## CdIn₂Se₄ [P4̄2m, tetragonal]
r2SCAN results
computed band gap: 1.3 eV
measured: band gap 1.55 eV (photocurrent spectral response in a photoelectrochemical cell)

## GaAl₃O₆ [R3, rhombohedral], lead substitutional on gallium, site fraction 1/4
PBE results
net spin moment of the cell: 0.997 μB
largest spin moment on one atom: 0.267 μB

## MgGeN₂ [R3̄m, rhombohedral]
PBE results
computed widest gap near the Fermi level: 2.434 eV
computed gap between filled and empty levels: 2.434 eV
measured: MgGeN2 (Pna21): band gap 4.28 eV (film, optical transmittance)

## Cd₂Zn₃S₄Se [Cm, monoclinic], neutral zinc antisite on the cadmium site (next to 3 S and 1 Se), supercell size: 30 atoms
HSE06@PBE results
computed widest gap near the Fermi level: 1.521 eV
computed gap between filled and empty levels: 1.521 eV

## Cs2NaAgF6 [I4/mmm]
AM05 results
remark: doubtful: it includes the strain energy of another functional's geometry
energy of mixing from CsAgF3 and CsNaF3 in the I4/mcm structure: -148.9 meV/atom

## monoclinic Ag₂Te, (010) slab, 6.6 Å thin film
PBEsol results
surface energy: 0.3 J/m2

## wurtzite CdTe [P6₃mc, hexagonal], (101̄0) slab, 11.9 Å thin film
PBEsol results
mean distance to the nearest neighbour: 2.772 Å
distance between the film's outermost nuclei: 9.823 Å
shortest distance between two atoms: 2.707 Å

## β-Ge₃N₄, neutral germanium monovacancy, supercell size: 28 atoms
PBE results
mean outward shift of the defect site's first shell of neighbours: 0.024 Å
largest shift of a host atom: 0.368 Å

## SnGe₃ [P4̄m2, tetragonal]
PBE results
volume: 27 Å³/atom

## BaAg₂SnSe₄ [I222, orthorhombic]
AM05 results
remark: doubtful: the gap is so narrow that the bands may be crossed or inverted
computed smallest direct gap: 0.244 eV

## Na3In2CoO6 [C2/m]
PBEsol results
density: 5.484 g/cm³
mean distance to the nearest neighbour: 2.096 Å
lattice constant a: 5.433 Å
lattice constant b: 9.404 Å
lattice constant c: 5.672 Å
β of the conventional cell: 108.6 °

## CdZnTe₂ [R3m, rhombohedral], (112̄0) slab, 9.0 Å thin film
HSE06+D3(BJ) results
electron affinity: 3.5 eV

## GeSiO₄ [P2₁/c, monoclinic], (001) slab, 7.0 Å thin film
PBE results
electron affinity: 4.1 eV

## BaZnF₄ [Cmc2₁, orthorhombic]
PBEsol results
volume: 15 Å³/atom
measured: volume 14.85 Å³/atom (295 K, diffraction)

## AlB2-type YB₂
PBEsol results
lattice constant a: 3.274 Å
lattice constant c: 3.823 Å
density: 5.172 g/cm³
mean distance to the nearest neighbour: 2.156 Å
mean distance from Y to its 12 nearest neighbours: 2.688 Å
measured: a = 3.298 Å (AlB2 type), density 5.07 g/cm³ (AlB2 type, calculated from lattice constants, X-ray density)

## AuSn₂ [Fm3̄m, cubic]
SevenNet-0 (machine-learned potential) results
formation energy: -0.2 eV/atom
measured: AuSn2 (ε, Pbca): formation enthalpy -42.43 kJ/mol, or -0.1466 eV/atom (273 K)